Calculated properties

r2SCAN+rVV10 run on triclinic C10H8Br2F2N2Pd in P-1, No. 2, at 0.5 GPa finished: unit-cell parameter a = 6.647 angstrom, unit-cell edge length b = 7.228 angstrom, lattice constant c = 7.317 angstrom, ρ_calc = 2.651 g/cm³, average nearest-neighbor distance ⟨dNN⟩ = 1.290 angstrom, mean Pd-site bond distance (CN = 2) = 2.016 angstrom
r²SCAN run on 4H-SiC, started as P63mc finished: cell volume per atom = 10.3 Å³/atom; vs observed: SiC (R3m): volume = 10.36 Å³/atom (diffraction)